First-principles data

formula, space group, system, functional, remark, result, measured
Hf3ZrO8, I-42m, on the lattice of Hf3TiO8, DFT (PBEsol), -, mean electron effective mass 0.86 electron masses, -
ClNaO3, P21/m, -, DFT (PBEsol), without LO-TO splitting, highest zone-center phonon frequency 957 cm⁻¹, ClNaO3 (P213): highest zone-centre phonon = 984 cm⁻¹ (Raman)
PbSi4C7, P-6, -0.75% uniaxial strain along [1-100], PBE+D3(BJ), doubtful: the gap is so narrow that the bands may be inverted, mean electron effective mass 0.05 electron masses, -
GaInN4Sc2, P2/m, -, r2SCAN meta-GGA, doubtful: it includes the strain energy of another functional's geometry, formation energy -1.08 eV per atom, -
Ag2AuAsCl6, Fm-3m, on the lattice of K2AuAsCl6, WC, doubtful, density of states within about 0.2 eV of the Fermi level 0.091 states/eV per atom, -
LiRu3Si2, P6/mmm, same cell size and shape as YRu3Si2, DFT (PBEsol), -, mean distance to the nearest neighbour 2.534 Å; mean distance from the Li site to its 20 nearest neighbours 3.286 Å, -
Ba2O6SnTi, P4/mmm, (001)-plane biaxial strain: -1.5%, PW91, -, computed smallest direct gap 2.117 eV, -
AlBiO3, R-3, -, DFT (PBEsol), doubtful, lattice constant c 19.50 Å, -